wurtzite GaN with Dy on 16.7% of the cation sites, stress-free, one quasi-random Ga40Dy8N48 cell
functional: LDA
remark: not checked against measurements
a lattice parameter: 3.256 angstrom
unit-cell dimension along the c axis: 5.210 angstrom

wurtzite Al0.67Sc0.33N with La on 8.33% of the cation sites, (0001) film at +1% biaxial strain, one quasi-random Al28Sc16La4N48 cell
functional: r2SCAN+rVV10
remark: not checked against measurements
a lattice parameter: 3.363 angstrom
unit-cell dimension along the c axis: 5.039 angstrom

rock salt-type GaN:Mg,Si (8.33% Mg, 8.33% Si, relative to all cations), stress-free, one quasi-random Ga40Mg4Si4N48 cell
functional: PBEsol
remark: not checked against measurements
a lattice parameter: 4.205 angstrom

sphalerite-structure Al0.83Sc0.17N:Y (16.7 at.% of cations), stress-free, one quasi-random Al32Sc8Y8N48 cell
functional: r2SCAN
remark: not checked against measurements
a lattice parameter: 4.600 angstrom

AlB2-type vanadium diboride
functional: PBEsol
unit-cell parameter a: 2.981 angstrom
length of lattice vector c: 2.9865 angstrom
measured: a = 2.998, c = 3.055 Å (C32 (AlB2 type))

wurtzite AlN with Zn on 25% of the cation sites and Sn on 25% of the cation sites, stress-free, one quasi-random Al24Zn12Sn12N48 cell
functional: r2SCAN+rVV10
remark: not checked against measurements
a lattice parameter: 3.235 angstrom
unit-cell dimension along the c axis: 5.222 angstrom

B2 ruthenium aluminide
functional: PBEsol
unit-cell parameter a: 2.976 angstrom
measured: a = 2.992 Å (diffraction)

ZrO2:Mg (Pca2₁, 3.12% cation-site substitution, 1.56% of O sites vacant for charge balance), (111) film at -2% biaxial strain, one quasi-random Zr31MgO63 cell
functional: PBEsol
remark: not checked against measurements
a lattice parameter: 5.204 angstrom
b-axis length: 5.022 angstrom
unit-cell dimension along the c axis: 5.050 angstrom

polar orthorhombic (Pca21) HfO2 with Pb on 3.12% of the cation sites and compensating vacancies on 1.56% of the O sites, stress-free, one quasi-random Hf31PbO63 cell
functional: PBEsol
remark: not checked against measurements
a lattice parameter: 5.244 angstrom
b-axis length: 5.015 angstrom
unit-cell dimension along the c axis: 5.060 angstrom

polar orthorhombic (Pca21) HfO2 with Al on 6.25% of the cation sites, Ti on 3.12% of the cation sites and compensating vacancies on 1.56% of the O sites, stress-free, one quasi-random Hf29Al2TiO63 cell
functional: LDA
remark: not checked against measurements
a lattice parameter: 5.170 angstrom
b-axis length: 4.946 angstrom
unit-cell dimension along the c axis: 4.984 angstrom

PdNiTe (#62), axes b < c < a
functional: r2SCAN
unit-cell parameter a: 8.368 angstrom
b-axis length: 3.801 angstrom
length of lattice vector c: 6.273 angstrom

Zr2Mg (#166)
functional: RPBE
a_hex: 3.262 angstrom
c (hexagonal axes): 23.538 angstrom

Ruddlesden-Popper Sr4Hf3O10, stress-free, space group P21/c, the ideal Ruddlesden-Popper cell's axes a ≤ b
functional: LDA
remark: this method missed its lab check; the Ruddlesden-Popper cell can't hold tilts that may lower it
unit cell parameter a: 4.044 angstrom
cell length b: 4.044 angstrom
length of lattice vector c: 28.648 angstrom
volume per formula unit: 234.22 Å^3

wurtzite AlN doped with 8.33% In on the cation sites, with the dopants aligned in continuous columns along the c axis, stress-free, Al44In4N48 cell
functional: HSE06
remark: not checked against measurements
a lattice parameter: 3.138 angstrom
unit-cell dimension along the c axis: 5.031 angstrom

Y-substituted wurtzite AlN (50% cation-site substitution), stress-free, one quasi-random Al24Y24N48 cell
functional: r2SCAN
remark: not checked against measurements
a lattice parameter: 3.515 angstrom
unit-cell dimension along the c axis: 5.165 angstrom

polar Pca2₁ phase of HfO2 with 6.25 cat.% Al and 6.25 cat.% Ta, stress-free, one quasi-random Hf28Al2Ta2O64 cell
functional: HSE06
remark: not checked against measurements
a lattice parameter: 5.256 angstrom
b-axis length: 4.993 angstrom
unit-cell dimension along the c axis: 5.038 angstrom

Mg/Ti co-substituted wurtzite AlN with cation-site fractions of 8.33% Mg and 8.33% Ti, (0001) film at +3% biaxial strain, one quasi-random Al40Mg4Ti4N48 cell
functional: r2SCAN
remark: not checked against measurements
a lattice parameter: 3.245 angstrom
unit-cell dimension along the c axis: 4.865 angstrom

perovskite SrTiO3 with 3 Ba for Sr in 4 formula units, lowest arrangement found, (001) film clamped to the lattice of SrMoO3, space group Pm, pseudocubic axes a ≤ b
functional: r2SCAN+rVV10
remark: not checked against measurements; for one orientation of the dopants
unit cell parameter a: 3.961 angstrom
cell length b: 3.961 angstrom
length of lattice vector c: 4.001 angstrom
volume per formula unit: 62.77 Å^3
average bond angle at the anions bridging octahedra: 173.3 deg
max. cell-angle deviation from 90°: 0.1 deg

layered hexagonal AlN alloyed with Ca and Hf (12.5% and 12.5% of the cation sublattice, respectively), flat layers imposed, stress-free, one quasi-random Al36Ca6Hf6N48 cell
functional: r2SCAN+rVV10
remark: not checked against measurements
a lattice parameter: 3.426 angstrom
unit-cell dimension along the c axis: 4.348 angstrom

Hf-doped wurtzite ZnO with Hf on 2.08% of cation sites and charge-compensating vacancies on 2.08% of cation sites, stress-free, one quasi-random Zn46HfO48 cell
functional: PBEsol
remark: not checked against measurements
a lattice parameter: 3.242 angstrom
unit-cell dimension along the c axis: 5.202 angstrom

rocksalt-structured Al0.75Sc0.25N with substitutional La at a cation fraction of 8.33%, stress-free, one quasi-random Al32Sc12La4N48 cell
functional: r2SCAN+rVV10
remark: not checked against measurements
a lattice parameter: 4.348 angstrom

superlattice of alternating rutile TiO2 and GeO2 layers in the (100) orientation, 2 and 1 cation planes in turn, stress-free, space group Pnnm, the ideal rutile cell's axes
functional: PBEsol
remark: not checked against measurements
unit cell parameter a: 4.551 angstrom
cell length b: 4.549 angstrom
length of lattice vector c: 2.914 angstrom
volume per formula unit: 30.16 Å^3

La-substituted wurtzite AlN (16.7% cation-site substitution), (0001) film at +2% biaxial strain, one quasi-random Al40La8N48 cell
functional: r2SCAN
remark: not checked against measurements
a lattice parameter: 3.316 angstrom
unit-cell dimension along the c axis: 5.130 angstrom

face-centered cubic random alloy of composition Al0.833Mg0.167
functional: r2SCAN
a0: 4.072 angstrom
mean d(Al-Al): 2.867 angstrom
average aluminum-magnesium bond length: 2.907 angstrom
mean d(Mg-Mg): 2.934 angstrom